Q: What does rev-vdW-DF2 give for W<sub>2</sub>MoSe<sub>6</sub> (P-6m2, hexagonal) (+1.5% biaxial strain in the (0001) plane, other dimensions held) (remark: doubtful)?
A: The electron effective mass m* is 0.77 m0.

Q: What does PBEsol give for lanthanum orthoniobate (I4<sub>1</sub>/amd, tetragonal) (on the lattice of LuNbO4)?
A: The electron effective mass m* is 1.03 m0.

Task: estimate the r²SCAN result for w-aluminium nitride.
Answer: electron effective mass m* 0.31 m0

Task: estimate the TASK result for Hg3Mg3SSe5 (P3m1).
Answer: electron effective mass m* 0.17 m0

Q: What does GFN1-xTB (tight binding) give for AlB<sub>4</sub>N<sub>5</sub> (Imm2, orthorhombic)?
A: The electron effective mass m* is 1.19 m0.

Task: estimate the PBEsol+D3(BJ) result for NaClF (I4/mmm, tetragonal) (-1.6% biaxial strain in the (110) plane).
Answer: electron effective mass m* 0.96 m0

Q: What does GFN1-xTB (tight binding) give for MoSe2 (P-6m2) (at 2 GPa) (remark: doubtful: it relaxed to a cell whose proportions differ from the given one's by over 8%)?
A: The electron effective mass m* is 0.97 m0.
When MoSe2 (1H monolayer, P63/mmc) is measured, the electron mass is 0.8 m_e (monolayer, temperature dependence of Shubnikov-de Haas oscillation amplitude).

Task: estimate the rev-vdW-DF2 result for ethenetetracarbonitrile (P2<sub>1</sub>/c, monoclinic) (+1.6% biaxial strain in the (010) plane).
Answer: electron effective mass m* 1.51 m0

Task: estimate the HSE06 result for silicon(IV) oxide (Cc, monoclinic) (+1.5% biaxial strain in the (001) plane, other dimensions held).
Answer: electron effective mass m* 0.58 m0
When SiO2 (amorphous) is measured, the electron mass is 0.5 m_e (film, tunnelling effective mass, thermally grown thin oxide, Fowler-Nordheim tunnelling).

Q: What does r2SCAN+D3(BJ) give for carbon bisulfide (P4<sub>2</sub>/mnm, tetragonal) (at 2 GPa)?
A: The electron effective mass m* is 0.89 m0.

Q: What does r²SCAN give for AgCd<sub>2</sub>GaTe<sub>4</sub> (I-42m, tetragonal)?
A: The electron effective mass m* is 0.09 m0.

Q: What does PBEsol give for Ga<sub>2</sub>Al<sub>2</sub>NP<sub>3</sub> (Cm, monoclinic) (remark: doubtful: the gap is so narrow that the bands may be inverted)?
A: The electron effective mass m* is 0.33 m0.

Task: estimate the PBEsol result for InSc3N4 (Imm2).
Answer: electron effective mass m* 0.61 m0

Task: estimate the AK13 result for perovskite rubidium calcium hydride (+2.4% biaxial strain in the (001) plane) (remark: doubtful).
Answer: electron effective mass m* 0.93 m0

Q: What does r²SCAN give for PbCd<sub>3</sub>SeTe<sub>3</sub> (Pmm2, orthorhombic) (-0.5% biaxial strain in the (001) plane)?
A: The electron effective mass m* is 0.27 m0.

Q: What does HSE06+D3(BJ) give for C<sub>10</sub>H<sub>6</sub>O<sub>6</sub> (C2/c, monoclinic) (at 4.5 GPa)?
A: The electron effective mass m* is 2.13 m0.